DFT results

At the DFT (PBEsol) level, Ni6CuGe (P-6m2) (+1% uniaxial strain along [1-100]) shows a density of states within about 0.2 eV of the Fermi level of 1.252 states/eV per atom, a spin polarisation near the Fermi level of -43.61 %, a largest spin moment on one atom of 0.267 μB, an energy relative to the unstrained cell of 0.665 meV/atom and a uniaxial stress, positive in tension of 2.002 GPa.
At the r2SCAN meta-GGA level, Lu2ZnNi2 (Immm) (-4.5% uniaxial strain along [100]) shows a volume of 17.0 Å³/atom.
According to r2SCAN meta-GGA, In4AlP2Sb3 (C2, monoclinic) has an electron effective mass of 0.05 m_e.
According to HSE06 hybrid DFT, Ca2TaPbO6 (R3, rhombohedral) (remark: doubtful: the average over energy may be far from the value at the Fermi level itself, and can even change the other way) has a density of states within about 0.2 eV of the Fermi level of 0.324 states/eV per atom.
At the DFT (PBEsol) level, ZrTl6 (Fm-3m, cubic) (using the ZrIn6 cell parameters) shows a bulk modulus of 84 GPa.
At the r2SCAN meta-GGA level, Ca2Nb2O7 (calcium pyroniobate) (C2/m, monoclinic) (under biaxial strain of +2% in the (001) plane, other dimensions fixed) shows a computed band gap of 4.49 eV. In the lab, unstrained Ca2Nb2O7 (phase not stated) shows a band gap of 4.3 eV (powder).
At the r2SCAN meta-GGA level, NbVB2 (Amm2, orthorhombic) shows a lattice constant a of 3.067 Å, a lattice constant b of 3.179 Å, a lattice constant c of 8.426 Å, a density of 6.690 g/cm³ and a mean distance to the nearest neighbour of 2.072 Å.
At the HSEsol level, SrIr4P3 (P4/mmm) shows a density of states within about 0.2 eV of the Fermi level of 0.250 states/eV per atom.
At the DD-r2SCANH level, PbZrO3 (lead zirconate) (R-3c, rhombohedral) shows a computed band gap of 4.38 eV.
According to PET-OMat-S (machine-learned potential), Sr3N2 (strontium nitride) (C2/m, monoclinic) has a volume of 22.4 Å³/atom.
At the r2SCAN meta-GGA level, Al5N3As2 (I4/mmm, tetragonal) (remark: doubtful) shows a refractive index at 589 nm of 2.745 and an extinction coefficient at 193 nm of 2.312.
At the rSCAN level, MgAu2F8 (I422, tetragonal) shows a computed band gap of 2.24 eV.
At the HSE06 hybrid DFT level, Cd3Be2S3Te2 (I-4m2) shows a computed smallest direct gap of 1.526 eV.
At the SevenNet-l3i5+D3(BJ) (machine-learned potential) level, CsCuIrCl6 (P312, trigonal) shows a volume of 28.5 Å³/atom.
According to HSEsol, SrIn2O4 (strontium indate) (Ama2, orthorhombic) (under biaxial strain of +1.5% in the (001) plane, other dimensions fixed) has a computed band gap of 2.72 eV. In experiments on unstrained SrIn2O4 (orthorhombic, Pnma), the band gap is 3.67 eV (powder, diffuse reflectance).
At the DFT (PBEsol) level, Lu5Se4S (I4/mmm, tetragonal) (under biaxial strain of -3% in the (001) plane, other dimensions fixed) shows a computed band gap of 0.00 eV.
At the DSH level, BaMg2Si2O7 (C2/c, monoclinic) shows a computed smallest direct gap of 8.833 eV.
At the PBEsol+D3(BJ) level, urea phase IV (CH4N2O) (under 2 GPa) (remark: without LO-TO splitting) shows a highest zone-center phonon of 3443 cm-1.
At the DFT (PBEsol) level, SbInO3 (Cm, monoclinic) (remark: doubtful: it relaxed to a cell whose proportions differ from the given one's by over 8%) shows a volume of 15.7 Å³/atom.
At the HSE06 hybrid DFT level, WCuNi6 (P4/mmm) shows a density of states within about 0.2 eV of the Fermi level of 0.397 states/eV per atom.
According to r2SCAN meta-GGA, SmNaO2 (R-3m, rhombohedral) (using the SmCuO2 cell parameters) has a magnetic moment of 1.25 μB/atom.
At the WC level, In5CN4 (I4/m, tetragonal) (remark: doubtful: it includes the strain energy of another functional's geometry) shows a formation energy of 0.33 eV/atom.
According to MACE-MPA-0 (machine-learned potential), Sc5Ag4Li (P4/mmm, tetragonal) has an elastic constant C44 of 39.56 GPa, a Poisson's ratio (Hill average) of 0.281, a longitudinal speed of sound in a polycrystal of 4.280 km/s, a transverse speed of sound in a polycrystal of 2.361 km/s and an elastic Debye temperature of 286.3 K.
According to r2SCAN meta-GGA, Pd6FeAl2 (Fmmm) has a magnetic moment of 0.43 μB/atom.